compound & space group & system & theory & calculated band-gap energy [eV] & lab value \\
\hline
rhombohedral Zn$_4$Hg$_2$S$_5$Se & R3m & +1% equibiaxial strain in (0001) & DFT (PBEsol) & 0.52 & - \\
gurimite (V$_2$Ba$_3$O$_8$) & - & under 8 GPa pressure & r2SCAN+SOC & 4.30 & V2Ba3O8 (R-3m) at ambient pressure: band gap 3.8 eV (powder, diffuse reflectance) \\
monoclinic Te2SeSO8 & #8 & under biaxial strain of +3% in the (010) plane & revTPSS & 3.17 & - \\
orthorhombic Au$_2$CaSrP$_2$ & Imm2 & - & HSE06 hybrid DFT & 0.00 & - \\
AlB2P3 & P3m1 & at 10 GPa & HSE03 & 0.00 & - \\
tetragonal Ga$_2$InP$_2$As & I$\bar{4}$m2 & under 1.5 GPa pressure & evGW0@r2SCAN & 1.85 & - \\
orthorhombic CuCa & Cmcm & in the unit cell of CaAu & HSE06 hybrid DFT & 0.00 & - \\
tetragonal Ga$_3$AuLa & I4mm & - & HSE06 hybrid DFT & 0.00 & - \\